crystal	system	measured	functional	volume per atom [Å³ per atom]
rock-salt gallium monotelluride	+1.5% biaxial strain in the (001) plane	unstrained GaTe (C2/m): volume = 29.94 Å³/atom (diffraction)	HSE06	25.4